Computed values

r²SCAN run on HfGe3O8 (space group P-42m, tetragonal) (remark: without LO-TO splitting) finished: highest optical phonon frequency at Γ = 854 1/cm
GGA-PBEsol run on ScMn4Al8 (space group I4/mmm), +0.5% uniaxial strain along [100] finished: unit cell dimension c = 4.867 Å, mass density = 4.378 g/cm³, average nearest-neighbor distance ⟨dNN⟩ = 2.541 Å, shortest center-to-vertex distance in the Al coordination polyhedron = 2.496 Å, longest center-to-vertex distance in the Al coordination polyhedron = 3.142 Å, strain averaged over the two transverse directions = -0.090 % [measured: unstrained ScMn4Al8 (I4/mmm): a = 8.773, c = 5.063 Å (diffraction)]
r²SCAN run on SrMgO2 (space group R-3m, rhombohedral) (remark: doubtful: it includes the strain energy of another functional's geometry) finished: formation energy = -2.74 eV per atom
r²SCAN run on MgCdZn2S4 (space group P3m1, trigonal), P3m1 order with 40% unlike pairs finished: cell volume per atom = 21.7 Å³/atom
GGA-PBE run on MnPtPdNi (space group Pmmm, orthorhombic) finished: density of states N(E) averaged over approximately EF ± 0.2 eV = 0.883 states/eV per atom, average Fermi velocity = 3.323 10⁵ m/s, spin polarization near the Fermi level = 4.55 %, largest local spin magnetic moment μ_spin = 3.551 Bohr magnetons
GGA-PBE run on Pt2AgCu5 (space group Cmmm, orthorhombic), +1.5% biaxial strain in the (010) plane (remark: doubtful) finished: density of states N(E) averaged over approximately EF ± 0.2 eV = 0.362 states/eV per atom
GGA-PBE run on CoAl (space group P2_13, cubic), -1% uniaxial strain along [001] finished: density of states N(E) averaged over approximately EF ± 0.2 eV = 0.784 states/eV per atom, strain energy per atom = 0.882 meV atom⁻¹, stress along the uniaxial loading direction (positive for tension) = -2.530 GPa
GGA-PBEsol run on paraelectric hexagonal YMnO3, spins alternating (0001) planes finished: cell volume per atom = 12.3 Å³/atom [measured: YMnO3 (P63cm): volume 12.52 Å³/atom (200 K, diffraction)]
PET-OMAD-S (machine-learned potential) run on InGaO3 (space group R32, rhombohedral), +3% biaxial strain in the (10-10) plane, other dimensions held finished: strain energy per atom = 23.30 meV atom⁻¹, average in-plane normal stress (+ tensile, − compressive) = 10.35 GPa
PET-OMAD-S (machine-learned potential) run on Pd5IrGeSi2 (space group Amm2, orthorhombic), -1.5% biaxial strain in the (010) plane finished: strain energy per atom = 3.534 meV atom⁻¹, average in-plane normal stress (+ tensile, − compressive) = -2.597 GPa
PET-OMat-S (machine-learned potential) run on CdInAlO4 (space group Imma, orthorhombic), -2.4% biaxial strain in the (001) plane finished: cell volume per atom = 12.3 Å³/atom
PBE+D4 run on RbLi2Sb (space group Fm-3m, cubic) (remark: without LO-TO splitting) finished: highest optical phonon frequency at Γ = 224 1/cm
HSE run on GeS, nanosheet finished: calculated E_gap = 1.84 eV
LAK run on Ta3Nb3V2N8 (space group P3m1, trigonal) finished: density of states N(E) averaged over approximately EF ± 0.4 eV = 0.084 states/eV per atom
AM05 run on TaRuCN (space group R3m) finished: cell volume per atom = 10.5 Å³/atom
GGA-PBEsol run on HfMoN2 (space group P-6m2, hexagonal), +1.6% biaxial strain in the (10-10) plane finished: density of states N(E) averaged over approximately EF ± 0.2 eV = 0.265 states/eV per atom, average Fermi velocity = 2.569 10⁵ m/s, strain energy per atom = 10.65 meV atom⁻¹, average in-plane normal stress (+ tensile, − compressive) = 9.857 GPa
GGA-PBEsol run on Sr2HfTiO6 (space group Amm2, orthorhombic), -3% uniaxial strain along [010] finished: cell volume per atom = 12.8 Å³/atom
r²SCAN run on InNaO (space group P4/mmm) (remark: doubtful: it includes the strain energy of another functional's geometry) finished: formation energy = -1.08 eV per atom
SevenNet-0 (machine-learned potential) run on TaWCN (space group R3m) finished: elastic constant C11 = 261.7 GPa, elastic constant C12 = 251.9 GPa, elastic constant C13 = 139.9 GPa, elastic constant C33 = 120.0 GPa, elastic constant C44 = -0.89 GPa
GGA-PBE run on V2SSe3 (space group P3m1), +1% biaxial strain in the (0001) plane finished: density of states N(E) averaged over approximately EF ± 0.2 eV = 0.396 states/eV per atom, spin polarization near the Fermi level = -35.95 %, largest local spin magnetic moment μ_spin = 0.810 Bohr magnetons
PET-OMAD-S (machine-learned potential) run on purple gold (AuAl2), -1% uniaxial strain along [111] finished: lowest optical-branch frequency at the BZ center (negative for an imaginary mode) = 222.0 1/cm
GGA-PBEsol run on ZrVN2 (space group P4/mmm, tetragonal) (remark: not the ground state) finished: density of states N(E) averaged over approximately EF ± 0.2 eV = 0.758 states/eV per atom, average Fermi velocity = 3.696 10⁵ m/s, spin polarization near the Fermi level = 44.42 %, largest local spin magnetic moment μ_spin = 1.088 Bohr magnetons
DFT-LDA run on ZnSiPAs (space group I2_12_12_1, orthorhombic) finished: cell volume per atom = 19.8 Å³/atom
GGA-PBE run on Ca3Cr4Ga4 (space group I-43m, cubic) finished: net magnetic moment μ = 0.00 Bohr magnetons per atom
r2SCAN+SOC run on LaTe2I2, nanosheet finished: ionization potential = 5.90 eV
GGA-PBEsol run on YAl2 (space group Fd-3m) finished: density of states N(E) averaged over approximately EF ± 0.2 eV = 0.595 states/eV per atom
DFT-LDA run on Ag3In (space group P-3m1, trigonal), -2.4% biaxial strain in the (0001) plane finished: cell volume per atom = 17.1 Å³/atom [measured: unstrained Ag3In (Pm-3m): volume 17.79 Å³/atom (diffraction)]
GGA-PBE run on FeMn2CGe (space group P4/mmm), on the lattice of FeMn2CSn finished: average nearest-neighbor distance ⟨dNN⟩ = 2.103 Å, mean bond length between the Ge site and its 12 nearest neighbours = 2.747 Å
r²SCAN run on GdScFe4 (space group F-43m, cubic), at 12 GPa (remark: not the ground state) finished: net magnetic moment μ = 2.38 Bohr magnetons per atom
GGA-PBEsol run on PtPdSe4 (space group P21/c) finished: cell volume per atom = 21.8 Å³/atom
GGA-PBE run on GaAlBSb3 (space group C222_1, orthorhombic) finished: harmonic average of the effective mass of holes over crystal directions = 0.112 m_e
r²SCAN run on NbSb2 (space group C2/m, monoclinic) (remark: doubtful) finished: density of states N(E) averaged over approximately EF ± 0.2 eV = 0.129 states/eV per atom